First-principles data

When La₂AgAs₂O (C2/m, monoclinic) is calculated with B3PW91, the theoretical band gap is 0.8 eV.
When Fe2PbSi (P4/mmm) is calculated with r²SCAN (remark: doubtful), the volume is 16 Å³ per atom.
When intermetallic NbRh₃ (P6₃/mmc, hexagonal) is calculated with r²SCAN, the density is 11.54 g/cm³, the mean distance to the nearest neighbour is 2.711 Å, the lattice constant a is 5.501 Å, the lattice constant c is 4.412 Å and the mean distance from the Rh site to its 12 nearest neighbours is 2.732 Å.
We ran HSE06 on intermetallic Y₃Ir (Cmcm, orthorhombic) and found that its theoretical band gap is 0.0 eV. Experimentally, Y3Ir (Pnma) has a band gap of 0 eV (metallic, no gap).
When intermetallic Co₂NiAl (Fm3̄m, cubic) ([111] axis strained uniaxially by -1.6%) is calculated with BEEF-vdW, the net moment is 0.7 μB per atom.
We ran LDA on Mg₂Zn₂STe₃ (R3m, rhombohedral) and found that its theoretical band gap is 0.3 eV.
When the cadmium mercury zinc sulfide Cd₂HgZnS₄ (R3m, rhombohedral) is calculated with HSE06, the lattice constant a is 4.085 Å, the lattice constant c is 40.24 Å, the density is 5.303 g/cm³ and the mean distance to the nearest neighbour is 2.474 Å.
We ran MGGAC on RbLiTeBr₄Cl₂ (C2, monoclinic) (cell parameters taken from CsLiTeBr₄Cl₂) (remark: doubtful) and found that its hole mass (harmonic mean over directions) is 5.684 m_e.
When intermetallic YReNi₄ (F4̄3m, cubic) is calculated with GGA-PBEsol, the net moment is 0.5 μB per atom.
We ran GGA-PBEsol on the cesium lead telluride Cs₂PbTe₂ (Ibam, orthorhombic) (-2.4% biaxial strain parallel to (001)) (remark: doubtful) and found that its mean electron mass is 1.21 electron masses.
We ran r²SCAN on the scandium gallium aluminum phosphide Sc₃Ga₂Al₃P₈ (Cmm2, orthorhombic) and found that its density is 2.783 g/cm³, its mean distance to the nearest neighbour is 2.413 Å, its lattice constant a is 7.916 Å, its lattice constant b is 7.920 Å, its lattice constant c is 11.48 Å and its mean distance from the P site to its 4 nearest neighbours is 2.447 Å.
When In2AlP3 (Cmcm) is calculated with MACE-MPA-0 (machine-learned potential), the volume is 20 Å³ per atom.
We ran GGA-PBEsol on intermetallic Hf₃Sn (Pm3̄n, cubic) and found that its energy of formation is -0.3 eV per atom.
We ran HSE06 on the barium strontium cadmium oxide BaSr₂Cd₃O₆ (C2, monoclinic) (remark: doubtful) and found that its hole mass (harmonic mean over directions) is 2.587 m_e.
We ran GGA-PBEsol on intermetallic CoAg₂Cu (P4/mmm, tetragonal) and found that its lowest optical phonon at the zone centre (negative if imaginary) is 91.54 cm⁻¹.
We ran r²SCAN on intermetallic WCr₄ (I4/m, tetragonal) and found that its density of states within about 0.2 eV of the Fermi level is 0.618 states/eV per atom.
We ran r²SCAN on the scandium copper oxide Sc₃CuO (Cmcm, orthorhombic) (at 6 gigapascals) and found that its lattice constant a is 3.248 Å, its lattice constant b is 11.09 Å, its lattice constant c is 8.531 Å, its density is 4.636 g/cm³, its mean distance to the nearest neighbour is 2.314 Å and its shortest distance from Cu to its first shell of neighbours is 2.654 Å.
When Be₂Zn₂STe₃ (R3m, rhombohedral) (under +1.12% shear between [112̄0] and [0001]) is calculated with GGA-PBEsol, the energy relative to the unstrained cell is 0.256 meV/atom and the shear stress is 0.322 GPa.
When Pt3AuZn4 (P4/mmm) (+1.5% uniaxial strain along [100], other dimensions held) is calculated with GGA-PBEsol, the density of states within about 0.2 eV of the Fermi level is 0.245 states/eV per atom, the energy relative to the unstrained cell is 2.311 meV/atom and the uniaxial stress, positive in tension is 3.711 GPa.
When C₄H₉N₇ (P2₁/m, monoclinic) is calculated with HSE06+D3(BJ), the volume is 9 Å³ per atom. As measured, it has a volume of 9.42 Å³/atom (273 K, diffraction).
We ran HSE06 on the cesium aluminum sulfide CsAlS₂ (Immm, orthorhombic) (at 8 gigapascals) and found that its theoretical band gap is 3.9 eV.
We ran r²SCAN on BaZrTiO5 (C2/c) (on the lattice of BaZrGeO5) and found that its theoretical smallest direct gap is 4.047 eV.
We ran HSE06 on the silver lithium titanium sulfide Ag₂Li₂TiS₄ (I4̄2m, tetragonal) ([001] axis strained uniaxially by -2%) and found that its volume is 21 Å³ per atom.
When intermetallic HfZr₄Zn (P4/mmm, tetragonal) (ε_biax = +1.5% in the (100) plane, all other strains zero) is calculated with r²SCAN, the density of states within about 0.2 eV of the Fermi level is 1.265 states/eV per atom, the energy relative to the unstrained cell is 6.315 meV/atom and the mean in-plane stress, positive in tension is 3.158 GPa.